First-principles data

[PBEsol] HgZn4Te3S2 (space group P1): volume = 25.1 Å³/atom
[r2SCAN+D3(BJ)-ATM] AgCd2AlTe4 (space group I-42m), +3% biaxial strain in the (001) plane: volume = 33.0 Å³/atom
[PBEsol] Si3C (space group C2/m): volume = 14.6 Å³/atom
[rev-vdW-DF2] BiAu3S4 (space group I-42m): volume = 24.8 Å³/atom
[r2SCAN] SrLaRu (space group Cmcm): volume = 32.2 Å³/atom
[LDA] wurtzite ZnS, -1.2% uniaxial strain along [11-20]: volume = 18.9 Å³/atom [experiment: unstrained ZnS (P63mc): volume 19.81 Å³/atom (diffraction)]
[HSE06] Ga5P4Sb (space group Cm): volume = 21.9 Å³/atom
[MACE-MPA-0 (machine-learned potential)] Cu2AlGa3O8 (space group R-3m): volume = 10.5 Å³/atom
[r2SCAN+D3(BJ)-ATM] inverse spinel TiMg2O4 (space group Imma): volume = 10.6 Å³/atom
[LDA] Y3AsTe2 (space group P-3m1): volume = 26.0 Å³/atom
[HSEsol] L21 AlZnCu2 (space group Fm-3m): volume = 12.6 Å³/atom
[vdW-DF-cx] LuBrI2 (space group P21/m) (remark: doubtful: it relaxed to a cell whose proportions differ from the given one's by over 8%): volume = 33.4 Å³/atom
[PET-OMat-S (machine-learned potential)] CdSrSi (space group P63/mmc): volume = 27.0 Å³/atom
[rVV10] Ti3SeS5 (space group R3): volume = 20.1 Å³/atom
[GAM] RuRhMoW (space group Pmmm): volume = 14.8 Å³/atom
[HISS] W3Nb2Zr (space group P4/mmm): volume = 17.3 Å³/atom
[PBEsol] Ir2Na (space group Fd-3m): volume = 16.7 Å³/atom
[r2SCAN+SOC] Ti3Ga (space group Pmmn): volume = 16.2 Å³/atom [experiment: Ti3Ga (P63/mmc): volume 16.54 Å³/atom (diffraction)]
[PET-OMAD-S+D3(BJ) (machine-learned potential)] AgH4MoNS4 (space group I-4): volume = 14.7 Å³/atom
[EAM (force field)] Ru (space group Fm-3m): volume = 14.3 Å³/atom [experiment: Ru (P63/mmc): volume 13.57 Å³/atom (diffraction)]
[SG4] SnCu2O2 (space group C2/c): volume = 13.3 Å³/atom
[PET-MAD-S 1.6 (machine-learned potential)] HgLi2I4 (space group I-42m), at 0.5 GPa: volume = 35.5 Å³/atom
[PBEsol] Sr2Hf3S8 (space group C2/m), at 6 GPa: volume = 22.6 Å³/atom
[HISS] Mo3CrZrHf (space group R3m): volume = 17.1 Å³/atom
[r2SCAN] ReWTa2P4 (space group P-6m2): volume = 14.9 Å³/atom
[r2SCAN] scheelite-type VLuO4, at 20 GPa: volume = 10.3 Å³/atom [experiment: VLuO4 (I41/amd) at ambient pressure: volume 12.80 Å³/atom (298 K, diffraction)]
[PET-OMat-S (machine-learned potential)] Mn3Si (space group Pm-3n): volume = 11.0 Å³/atom [experiment: Mn3Si (Fm-3m): volume 11.67 Å³/atom (diffraction)]
[PET-MAD-S 1.6 (machine-learned potential)] Al4GaN2As3 (space group R3m), +0.75% biaxial strain in the (0001) plane: volume = 17.6 Å³/atom
[PBEsol] Bi3O4I (space group P4/mmm): volume = 18.8 Å³/atom
[r2SCAN] RhRuReGe (space group F-43m): volume = 14.3 Å³/atom
[HSE06] Pd3Au (space group Cmmm): volume = 15.6 Å³/atom
[rVV10] 2H-NbSe2, +3% biaxial strain in the (0001) plane: volume = 24.1 Å³/atom [experiment: unstrained NbSe2 (P63/mmc): volume 21.44 Å³/atom (diffraction)]